Cs2Al5F17 (space group Immm)
functional: r²SCAN+rVV10
calculated band gap: 8.02 eV

RbRu2O5(OH) (space group Imm2, no. 44)
functional: r²SCAN+rVV10
calculated band gap: 0.00 eV

Na3NbO4 (space group C2/m, no. 12)
functional: hybrid DFT (HSE06)
calculated band gap: 5.67 eV

NaSCN (space group Pnma, no. 62)
functional: DFT (r2SCAN)
calculated band gap: 4.58 eV

ZnSi4P4Br2 (space group Pm, no. 6)
functional: hybrid DFT (HSE06)
calculated band gap: 0.73 eV

K2NaAlAs2 (space group Ibam)
functional: hybrid DFT (HSE06)
calculated band gap: 1.86 eV

CsPbO(CO3) (space group P1, no. 1)
functional: DFT (r2SCAN)
calculated band gap: 0.62 eV

cubic CsLiMoO4
functional: hybrid DFT (HSE06)
calculated band gap: 5.98 eV
measured: optical gap 4.2 eV (single crystal, optical absorption edge)

Lu2B3 (space group Cmcm)
functional: DFT (r2SCAN)
calculated band gap: 0.00 eV

TcBr4 (space group I4/mmm, no. 139)
functional: hybrid DFT (HSE06)
calculated band gap: 0.00 eV

NaLiRe2O8 (space group C2, no. 5)
functional: DFT (r2SCAN)
calculated band gap: 3.94 eV

α-GaPO4
functional: evGW0
calculated band gap: 8.71 eV
measured: band gap 7.1 eV

MnSnTe5 (space group I-4, no. 82)
functional: r²SCAN+rVV10
calculated band gap: 0.95 eV

CsKSn2Bi2 (space group P3m1)
functional: hybrid DFT (HSE06)
calculated band gap: 0.21 eV

SnSe (space group Cmcm, no. 63)
functional: HSEsol
calculated band gap: 0.33 eV
measured: SnSe (phase not stated): band gap 0.9 eV (indirect, bulk)

C2N2S (space group Cmcm)
functional: r²SCAN+D4
calculated band gap: 4.08 eV